Crystal & Symmetry & Case & Method & Remark & Result & measured \\
\hline
ZnIn$_4$SnN$_6$ (zinc indium tin nitride) & Cm & - & DFT (PBE) & - & crystal density 6.547 g/cm^3; mean NN distance 2.109 Å; lattice constant a 6.112 Å; lattice constant b 10.58 Å; lattice parameter c 5.707 Å; conventional-cell β 90.01 deg & - \\
BaNi2Sb2O8 & R3 & - & CHGNet 0.3.0 (machine-learned potential) & - & incompressibility 27 GPa & - \\
MnMgSeTe & Pm & - & DFT (PBEsol) & doubtful: the gap is so narrow that the bands may be crossed or inverted & calculated direct band gap 0.244 eV & - \\
intermetallic ThCu$_2$ & P6/mmm & - & rVV10 & - & enthalpy of formation -0.24 eV per atom & - \\
L12 FePd$_3$ & - & +2.4% biaxial strain parallel to (001), zero out-of-plane strain & DFT (PBE) & - & mean NN distance 2.783 Å; minimum first-shell coordination distance d$_{min}$ of Fe 2.783 Å; longest Fe bond length in the first coordination shell 2.815 Å & - \\
Sr$_2$TiSnO$_6$ (strontium titanium tin oxide) & I4/m & lattice fixed to that of Sr$_2$HfSnO$_6$ & DFT (PBEsol) & - & average electron effective mass 0.54 m0 & - \\
MnPSe$_3$ & - & isolated sheet & DFT (PBEsol) & not the ground state & lattice constant a 6.227 Å; mean NN distance 2.303 Å; thickness excluding van der Waals radii 3.331 Å & - \\
intermetallic KCo$_2$In$_9$ & P6/mmm & +1.5% (10$\bar{1}$0) biaxial strain & DFT (r2SCAN) & - & calculated E$_g$ 0.00 eV & - \\
KSrNiO$_3$ (potassium strontium nickel oxide) & Cmce & - & PBE+U & - & maximum atom-resolved spin moment 1.980 μ_B & - \\
Ti$_2$Mo$_2$CN$_3$ & R3m & - & rVV10 & - & N(E) within ~0.2 eV of E$_F$ 0.511 states/eV per atom & - \\
Mo$_4$SeS$_7$ & Cm & +2.25% (001) biaxial strain & HSE06@PBE & - & calculated E$_g$ 1.34 eV & - \\
Ga$_4$P$_2$AsSb & I$\bar{4}$ & - & DFT (PBEsol) & - & average electron effective mass 0.06 m0 & - \\
NiCr$_2$O$_4$ (nickel chromium oxide) & Fd$\bar{3}$m & - & DFT-LDA & - & N(E) within ~0.4 eV of E$_F$ 0.602 states/eV per atom; spin polarisation in the vicinity of the Fermi level 85.89 %; maximum atom-resolved spin moment 2.540 μ_B & NiCr2O4 (Fddd): ordered moment = 1.83 μB (for Ni, 2 K, neutron powder diffraction) \\
Pd2CoNiGe2 & P-6m2 & - & revPBE & - & N(E) within ~0.2 eV of E$_F$ 0.588 states/eV per atom & - \\
InGaN$_2$ (indium gallium nitride) & P3m1 & - & PBEsol+D3 & - & calculated direct band gap 0.336 eV & In0.5Ga0.5N (alloy, wurtzite, P63mc): band gap = 1.75 eV (film, 295 K, optical absorption) \\
Sn$_3$S$_4$Se$_2$ & - & isolated sheet & DFT (PBEsol) & doubtful & conduction band minimum below the vacuum level 5.12 eV & - \\